First-principles data

[sX-LDA] FrAuSe (Cmcm): calculated bandgap = 1.99 eV
[LDA] γ-cesium lead iodide: calculated bandgap = 2.35 eV
[HSE06] La8P4SeS2 (C2/m): calculated bandgap = 0.00 eV
[r2SCAN] stannite-type Cu2HgSnS4, Al dopant on a Cu site, Al doping level: 10%: a = 5.611 angstrom, cell length c = 11.07 angstrom, average distance from the dopant site to its 4 nearest neighbors = 2.288 angstrom, atomic volume change ΔΩ/Ω0 = 2.137 %
[PBEsol] perovskite rubidium calcium hydride: bulk elastic modulus = 26 GPa
[PBEsol] La3IrIn3Sn2 (P31m), neutral antisite Ir on the In sublattice, 27-atom supercell, referenced to the pure elements: defect formation enthalpy ΔHf = 1.09 eV
[mBEEF] InAl3As3Sb (Cm) (remark: doubtful: it includes the strain energy of another functional's geometry): E_form = -0.48 eV per atom
[PBEsol] LaCo2AsN (Cmcm): average volume per atom = 14.0 Å3/atom
[r2SCAN+rVV10] TiAl3-type TaNi3: average volume per atom = 11.9 Å3/atom; vs experimental value: volume = 12.26 Å³/atom (diffraction)
[PBEsol] GdY2Zn6Al6 (Fmmm): average bond length from Gd to its 16 closest atoms = 3.249 angstrom
[HSE06] SrRh2B2N (I4/mmm), K dopant on a Sr site, 1-in-5 replacement (remark: doubtful: it includes the strain energy of another functional's geometry): energy of substitution = 2.76 eV
[PBEsol] TaW(1 1 0) surface (Fd-3m), film 9.1 angstroms in thickness: average DOS within approximately ±0.2 eV of the Fermi level = 0.842 states/eV per atom
[HSE06] TaRu3B (Pm-3m), neutral antisite Ru on the B sublattice, 40-atom supercell, referenced to the pure elements (remark: doubtful: it includes the strain energy of another functional's geometry): defect formation enthalpy ΔHf = 7.53 eV
[r2SCAN] PdPtSn (P-62m), Bi dopant on a Sn site (next to 6 Pd and 3 Pt), 1-in-9 replacement: energy of substitution = 1.03 eV
[PBEsol] Sc6Se2S3 (C2/m): softest optical mode frequency at q = 0 (negative if unstable) = 111.3 1/cm
[r2SCAN] RbGaH2 (Pnma), Ge dopant on a Ga site, 1-in-16 replacement: a = 7.473 angstrom, cell parameter along the b axis = 4.575 angstrom, cell length c = 9.411 angstrom, average distance from the dopant site to its 2 nearest neighbors = 1.597 angstrom, atomic volume change ΔΩ/Ω0 = 1.326 %
[r2SCAN] IrRh2Co5 (I4/mmm): average DOS within approximately ±0.4 eV of the Fermi level = 0.918 states/eV per atom, spin polarisation in the vicinity of the Fermi level = -46.97 %, largest on-site spin moment = 2.099 Bohr magnetons
[r2SCAN] SiN2 (Pa-3), Cd dopant on a Si site, 1-in-16 replacement: energy of substitution = 8.29 eV
[PBEsol] Na5HCl4 (I4/mmm): hole eff. mass (directional harmonic avg.) = 2.858 m0, shear modulus (VRH average) = 15.44 GPa, VRH-averaged elastic modulus E = 38.41 GPa, stiffness matrix element C11 = 44.58 GPa, stiffness matrix element C12 = 19.52 GPa
[HSE06] MgCuAs (P6_3mc): calculated bandgap = 0.34 eV
[PBEsol] HfNb4MoN6 (R3): average DOS within approximately ±0.4 eV of the Fermi level = 0.215 states/eV per atom
[r2SCAN] perovskite YGaO3 (Pnma), (001) surface, 7.9 Å film: surface energy σ = 1.57 J m-2
[v2-sregTM] Ta2WSe4Te2 (P3m1) (remark: doubtful: the cell's symmetry or starting geometry may have kept it from a lower structure): average DOS within approximately ±0.4 eV of the Fermi level = 0.574 states/eV per atom
[r2SCAN] Zr2VCu3 (R-3m): average DOS within approximately ±0.4 eV of the Fermi level = 0.972 states/eV per atom, spin polarisation in the vicinity of the Fermi level = -7.02 %, shear modulus (VRH average) = 44.26 GPa, VRH-averaged elastic modulus E = 117.7 GPa, stiffness matrix element C11 = 167.2 GPa, stiffness matrix element C12 = 104.5 GPa
[PBEsol] TaW2(0 0 1) surface (C2/m), film 12.1 angstroms in thickness: surface energy σ = 3.66 J m-2
[r2SCAN+rVV10] W2O3Br4 (C2/m): mass per unit volume = 5.971 g/cc, mean distance to the closest neighbouring atom = 2.166 angstrom, a = 15.03 angstrom, cell parameter along the b axis = 7.356 angstrom, cell length c = 8.754 angstrom, lattice angle β of the conventional cell = 122.3 degrees
[SOGGA] ScNi4Cd (F-43m), Fe dopant on a Ni site, 1-in-16 replacement: average DOS within approximately ±0.4 eV of the Fermi level = 0.798 states/eV per atom, spin polarisation in the vicinity of the Fermi level = -12.35 %, total magnetization of the cell = 3.366 Bohr magnetons, largest on-site spin moment = 2.355 Bohr magnetons
[HISS] Sc3C(11-20) surface (R-3m), film 9.8 angstroms in thickness: average DOS within approximately ±0.2 eV of the Fermi level = 0.573 states/eV per atom
[PET-OMat-S (machine-learned potential)] MgSn4Se5 (C2/m), Bi substituting for Sn (site 2 of 2), 1 in 12: energy of substitution = 0.51 eV
[r2SCAN+D4] Mg3S2Se(0 1 0) surface (Immm), film 10.6 angstroms in thickness: calculated Eg^dir = 3.257 eV
[r2SCAN+D3(BJ)] Cd2SnBr6 (C2/m): a = 17.21 angstrom, cell parameter along the b axis = 4.074 angstrom, cell length c = 8.031 angstrom
[r2SCAN+D3(BJ)] Al2Si2P3Br3 (P31m), nanosheet, N = 3 layers: energy of cleavage = 0.21 J m-2